Computed values

Formula & Symmetry & Case & Functional & net magnetization [μB/atom] & experiment \\
\hline
Fe2Pt2Pd5(010) slab & C2/m, #12 & 7.6 Å thick & GGA-PBEsol & 0.95 & - \\
MnRuCoSn & F-43m & - & LDA & 1.01 & - \\
Fe2CoSi & I4/mmm & - & r²SCAN & 1.63 & Fe2CoSi (F-43m): saturation moment per atom 1.3 μB (polycrystal, 1.8 K, SQUID magnetometry) \\
AgAuCu2F12 & C2, #5 & - & r²SCAN & 0.00 & - \\
FeCo3Ni2(110) slab & C2/m, #12 & 9.6 Å thick & GGA-PBEsol & 1.50 & - \\
MnAuZn2(100) slab & I-4m2, #119 & 8.0 Å thick & HSE12s & 1.15 & - \\
InNiF6(10-10) slab & R-3, #148 & 7.3 Å thick & HSE06 & 0.23 & - \\
TiV2NbO8 & Pm, #6 & - & r²SCAN & 0.25 & - \\